Computed values

Crystal  Space group  Case  Theory  Remark  Result  measured
alpha-NiS  P63/mmc  -1% biaxial strain in the (0001) plane  DFT (LDA)  -  D(E) averaged from about 0.2 eV below to about 0.2 eV above EF 0.576 states/eV per atom; average band velocity magnitude at EF 3.713 10⁵ m/s; strain energy Es 2.219 meV atom⁻¹  -
Mn₃SnC  Pm3̄m, No. 221  +2% biaxial strain in the (001) plane, other dimensions held  DFT (PBEsol)  -  net magnetization 0.73 μ_B/atom  unstrained Mn3SnC (cubic antiperovskite, Pm-3m): saturation moment per atom 0.234 μB (powder, 5 K, SQUID magnetization)
NiAs-type CrSb  -  spins alternating (0001) planes  SCAN  -  largest local spin magnetic moment μ_spin 3.127 μ_B  CrSb (NiAs type, P63/mmc): ordered moment 2.8 μB (for Cr, neutron diffraction)
NbMo  Cmmm  +3% biaxial strain in the (100) plane  DFT (r2SCAN)  -  lattice parameter along the a axis 3.154 Å; unit-cell edge length b 4.733 Å; lattice constant c 4.640 Å; crystallographic density Dx 9.056 g/cm³; average nearest-neighbour interatomic distance 2.805 Å; shortest Mo–neighbor distance in the first coordination shell 2.805 Å  -
In₂GaAlAs₂P₂  Pmm2, No. 25  -  PBE+D3(BJ)  -  harmonic mean of the directional hole effective masses 0.169 mₑ  -
CoNi₇Ge₄Si₄  Pm, No. 6  -  DFT (r2SCAN)  -  ΔHf -0.36 eV per atom  -
MnVAsSb  P3m1  -  DFT (PBE)  -  D(E) averaged from about 0.2 eV below to about 0.2 eV above EF 0.713 states/eV per atom; average band velocity magnitude at EF 2.090 10⁵ m/s; spin polarization near the Fermi level -10.26 %; largest local spin magnetic moment μ_spin 2.775 μ_B  -
LuNbO4  P-4m2  at 8 GPa  DFT (PBE)  -  lattice parameter along the a axis 3.536 Å; lattice constant c 5.288 Å; crystallographic density Dx 8.335 g/cm³; average nearest-neighbour interatomic distance 2.070 Å; ⟨d⟩ from the Lu site to its 4 NNs 2.134 Å  -
Ir₃NiGe₂Si₂  Pm, No. 6  -  DFT (PBEsol)  -  atomic volume 14.3 Å³/atom  -
cubic PbZrO3  Pm-3m  -  DFT (PBEsol)  without LO-TO splitting  ω_max(Γ) 551 1/cm  -
TaSe2  P63/mmc  -  PBE+D3(BJ)  -  atomic volume 21.5 Å³/atom  volume 21.58 Å³/atom (diffraction)
Ga₂NP  R3m, No. 160  -  DFT (r2SCAN)  -  calculated electronic band gap 0.00 eV  -
Sr2OI2  Cmmm  -  DFT (PBE)  -  atomic volume 31.8 Å³/atom  Sr2OI2 (Ibam): volume 31.09 Å³/atom (173 K, diffraction)
Al₂InGa₃N₃As₃  P31m, No. 157  -  MACE-MPA-0 (machine-learned potential)  -  bulk modulus K 79 GPa  -
GdCoAgB₂  I4̄m2, No. 119  at 12 GPa  DFT (PBEsol)  -  D(E) averaged from about 0.2 eV below to about 0.2 eV above EF 0.742 states/eV per atom; spin polarization near the Fermi level -10.11 %; largest local spin magnetic moment μ_spin 6.804 μ_B  -
CuCl₂  P4/mmm, No. 123  -  DFT (LDA)  doubtful  D(E) averaged from about 0.2 eV below to about 0.2 eV above EF 0.541 states/eV per atom  -
Mo₃TaCo₁₂  R3̄m, No. 166  -  LDA (VWN)  -  D(E) averaged from about 0.4 eV below to about 0.4 eV above EF 0.904 states/eV per atom  -
Hg₂TeO₃  Pma2, No. 28  at 1 GPa  r²SCAN+D3(BJ)  -  maximum first-shell O–neighbour separation r_max 2.200 Å; relative change in volume ΔV/V0 -4.673 %  -
LiCuIn₂  F4̄3m, No. 216  -  DFT (PBEsol)  -  crystallographic density Dx 6.869 g/cm³; average nearest-neighbour interatomic distance 2.867 Å; lattice parameter along the a axis 6.621 Å; ⟨d⟩ from the Cu site to its 8 NNs 2.867 Å  -
ordered WS₀.₅Se₁.₅  P3m1, No. 156  -1% uniaxial strain along [1-100]  PBE+D3(BJ)  -  average transverse strain 0.169 %  -
Ni₂Co₃AgAl₆  P3̄m1, No. 164  -  PET-OMat-S (machine-learned potential)  -  lowest ω_opt(Γ) (< 0 if imaginary) 76.42 1/cm  -
WCr₃O₈  Pm, No. 6  -  r²SCAN+rVV10  doubtful: it includes the strain energy of another functional's geometry  ΔHf -2.22 eV per atom  -
CoAgCu₂Al₆  P3m1, No. 156  -0.8% uniaxial strain along [0001]  SevenNet-l3i5 (machine-learned potential)  -  strain energy Es 0.307 meV atom⁻¹; uniaxial normal stress (compression negative) -0.815 GPa  -
SrTiO₃  P6₃/mmc, No. 194  +1% uniaxial strain along [1-100]  DFT (PBEsol)  -  atomic volume 12.2 Å³/atom  unstrained SrTiO3 (Pm-3m): volume 11.91 Å³/atom (diffraction)
HfSiO₄  P6₃mc, No. 186  -  r²SCANh  -  calculated Eg (direct) 6.155 eV  -
pyrochlore Bi₂Sn₂O₇  Fd3̄m, No. 227  -1% uniaxial strain along [001]  DFT (PBE)  -  effective mass of electrons 0.39 mₑ  -
trirutile MgTa₂O₆  -  +1.6% uniaxial strain along [001]  DFT (PBEsol)  doubtful: the k-points may have missed a band edge, or a crossing of bands  effective mass of electrons 1.36 mₑ  -
gray antimony (Sb)  -  +2.25% biaxial strain in the (0001) plane  WC  -  strain energy Es 9.155 meV atom⁻¹; average in-plane normal stress (+ tensile, − compressive) 2.098 GPa  -
ScAuC  P6₃mc, No. 186  -  DFT (PBE)  -  atomic volume 15.3 Å³/atom  -
Sr₂TiSnO₆  P4/mmm, No. 123  P4/mmm order with 33% unlike pairs  DFT (PBEsol)  -  crystallographic density Dx 5.774 g/cm³; average nearest-neighbour interatomic distance 2.120 Å  -
α-Si₃N₄  -  -1.5% uniaxial strain along [11-20]  GFN1-xTB (tight binding)  doubtful  harmonic mean of the directional hole effective masses 2.471 mₑ  -
GeSe₂  P3̄m1, No. 164  on the lattice of TiSe2  PBE+D3(BJ)  -  D(E) averaged from about 0.2 eV below to about 0.2 eV above EF 0.316 states/eV per atom; isotropically averaged Drude plasma energy 3.139 eV; in-plane Drude plasma frequency 3.471 eV; c-axis Drude plasma frequency 2.340 eV; (ρλ)_avg over directions 26.18 10⁻¹⁶ Ω m²; resistivity–mean free path product in the basal plane 21.55 10⁻¹⁶ Ω m²  -